Calculated properties

Measurements on ZrNi2Ga (Fm-3m) find a volume of 14.21 Å³/atom (diffraction). We ran PBEsol on Heusler ZrNi2Ga (space group #225) and found that its cell volume per atom is 13.7 Å^3/atom.
We ran PW91 on AlB2As3 (space group #119) and found that its G_Hill is 74.91 GPa, its Hill Young's modulus EH is 180.3 GPa, its stiffness matrix element C11 is 211.7 GPa, its stiffness matrix element C12 is 24.91 GPa and its stiffness matrix element C13 is 59.43 GPa.
When rubidium potassium fluoride (RbKF2) (space group #123) is calculated with PBE, the B0 is 27 GPa.
We ran optB88-vdW on CdZn2SSe2 (space group I-4m2) and found that its cell volume per atom is 23.7 Å^3/atom.
When C15 HfW2 (space group #227) (+1% axial strain in the [111] direction) is calculated with PBEsol, the basal-plane resistivity due to electron-phonon scattering at room temperature is 11.05 μΩ-cm, the phonon-limited electrical resistivity ρc at room temperature is 11.19 μΩ-cm, the total EPC strength λ is 0.211 and the electron mean free path at room temperature is 15.14 nm.
We ran PBEsol on the Ag-Pb compound AgPb (space group #123) and found that its shear sound speed (polycrystalline) is 0.809 km/s and its ΘD (elastic) is 96.65 K.
Experiment gives GaAs (F-43m) a thermal conductivity of 0.46 W/(cm K), or 46 W/(m K) (high resistivity). We ran PET-OMat-S (machine-learned potential) on cubic GaAs and found that its direction-averaged lattice contribution to the thermal conductivity at room temperature is 31.08 W/mK and its Tr(κL)/3 at room temperature with zero isotopic mass variance is 31.69 W/mK.
When AlGa2N2P (space group #119) is calculated with SevenNet-0 (machine-learned potential), the stiffness matrix element C44 is 54.63 GPa, the VRH Poisson's ratio is 0.322, the Vickers hardness (empirical model) is 6.619 GPa, the speed of sound (longitudinal, polycrystalline) is 6.168 km/s, the shear sound speed (polycrystalline) is 3.157 km/s and the ΘD (elastic) is 435.0 K.
Measurements on unstrained YIn3 (Pm-3m) find a resistivity of 8 μΩ cm (single crystal, 295 K, four-wire resistance). When AuCu3-type YIn3 (space group #221) (ε_biax = +1% in the (001) plane) is calculated with PBEsol, the lowest optical phonon frequency at Γ (imaginary shown as negative) is 89.22 cm^-1, the basal-plane resistivity due to electron-phonon scattering at room temperature is 13.66 μΩ-cm, the phonon-limited electrical resistivity ρc at room temperature is 12.39 μΩ-cm, the total EPC strength λ is 0.450 and the electron mean free path at room temperature is 9.540 nm.
When tantalum tungsten nitride (TaWN2) (space group #187) is calculated with PET-OMat-S (machine-learned potential), the cell volume per atom is 10.7 Å^3/atom.
When zirconium tantalum silicide (ZrTaSi2) (space group #166) is calculated with PBEsol, the enthalpy of formation is -0.44 eV atom⁻¹.
When InBNAs (space group #160) is calculated with r2SCAN, the average Fermi velocity is 10.10 10⁵ m/s.
We ran PBEsol on zincblende ZnS (ε_biax = +1.6% in the (001) plane) (remark: doubtful) and found that its avg. in-plane stress (+ = tension) is 1.196 GPa.
When the Ru-Cu compound Ru2Cu (space group #164) is calculated with PW91, the DOS within ~0.2 eV of EF is 1.168 states/eV per atom and the average Fermi velocity is 3.899 10⁵ m/s.
In the lab, PtAl2 (Fm-3m) at ambient pressure shows a volume of 17.20 Å³/atom (diffraction). We ran r2SCAN on fluorite-type PtAl2 (space group Fm-3m) (at 3 GPa) and found that its cell volume per atom is 16.8 Å^3/atom.
As measured, PtSn (NiAs type, P63/mmc) at ambient pressure has a = 4.103, c = 5.428 Å. As measured, PtSn (niggliite, nickeline group, P63/mmc) at ambient pressure has a density of 13.18 g/cm³. We ran PBEsol on NiAs-type PtSn (space group P63/mmc) (at 4 GPa) and found that its a-axis lattice constant is 4.085 angstrom, its c-axis length is 5.409 angstrom, its ρ_calc is 13.34 g/cc, its average nearest-neighbor distance is 2.712 angstrom, its d_min(Pt–first shell) is 2.705 angstrom and its d_max from Pt to its first coordination shell is 2.718 angstrom.